Calculated properties

cubic PrO₂ (space group Fm-3m) was studied in PET-OMat-S (machine-learned potential), where its mean atomic volume equals 15.6 Å³/atom. Experiment gives PrO2 (Fm-3m) a volume of 13.08 Å³/atom (diffraction). tetragonal TaTiC₂ (space group P4/mmm) (uniaxial strain ε = +1.6% along [100]) was studied in GGA-PBEsol, where its mean atomic volume equals 10.6 Å³/atom.